DFT results

FeAu3 [I4/mmm, no. 139] was studied in r2SCAN, where its average DOS within approximately ±0.2 eV of the Fermi level equals 0.453 states/eV per atom, its Fermi velocity averaged over the Fermi surface equals 5.742 10⁵ m/s, its spin polarization near the Fermi level equals -40.72 % and its max. atomic spin moment ms equals 3.436 Bohr magnetons. Experimentally, FeAu3 (alloy, Fm-3m) has an ordered moment of 3 μB (for Fe, SQUID magnetometry).
Within HSE06, Ti2MoAl3 [Cmmm] is found to have an average DOS within approximately ±0.2 eV of the Fermi level of 0.545 states/eV per atom.